When Cd3Li2O4 (space group C2/m, no. 12) is calculated with hybrid DFT (HSE06), the theoretical band gap is 1.6 eV. In the lab, ZnSiP2 (I-42d) shows a band gap of 2.17 eV (chalcopyrite). We ran HSE06 with spin-orbit coupling on chalcopyrite ZnSiP2 (space group I-42d) and found that its theoretical band gap is 2.0 eV. We ran hybrid DFT (HSE06) on Ti7BiSi8O28 (space group C2, no. 5) and found that its theoretical band gap is 2.9 eV. When Y15CoO32 (space group Cm, no. 8) is calculated with hybrid DFT (HSE06), the theoretical band gap is 2.8 eV. When Tl2Te5 (space group C2/m, no. 12) is calculated with r2SCAN+rVV10, the theoretical band gap is 0.0 eV. When GaMnBaF7 (space group C2/c, no. 15) is calculated with hybrid DFT (HSE06), the theoretical band gap is 5.2 eV. When PbMg3Ga8Sn4N16 (space group I-4m2) is calculated with r2SCANh, the theoretical band gap is 0.6 eV. When GaCsO2 (space group Fd-3m, no. 227) is calculated with hybrid DFT (HSE06), the theoretical band gap is 4.8 eV. When Hf8Zr7WO32 (space group P1) is calculated with DFT (r2SCAN), the theoretical band gap is 1.7 eV. Experiment gives Zr3N4 (Pnma) a band gap of 1.8 eV (optical absorption). We ran DFT (r2SCAN) on Zr3N4 (space group Pnma) and found that its theoretical band gap is 0.2 eV. In the lab, CaGa2S4 (orthorhombic, Fddd) shows a band gap of 4.2 eV. We ran DFT (r2SCAN) on calcium gallium sulfide (space group Imma, no. 74) and found that its theoretical band gap is 0.2 eV. When Ag2HgSiSe2S2 (space group C2) is calculated with G0W0 with spin-orbit coupling, the theoretical band gap is 1.5 eV. As measured, FeAsSe (P21/c) has a band gap of 0.6 eV (arsenopyrite type, ceramic, thermal gap, from resistivity at 600-900 K, resistivity vs temperature). When FeAsSe (space group P21/c) is calculated with G0W0 with spin-orbit coupling, the theoretical band gap is 0.7 eV. We ran TASK on 2H delafossite copper(I) aluminate and found that its theoretical band gap is 2.8 eV. When Cu2AgAsTe4 (space group I-42m, no. 121) is calculated with hybrid DFT (HSE06), the theoretical band gap is 0.2 eV. We ran DFT (r2SCAN) on Bi2W3O16Te2 (space group C2/c, no. 15) and found that its theoretical band gap is 3.4 eV.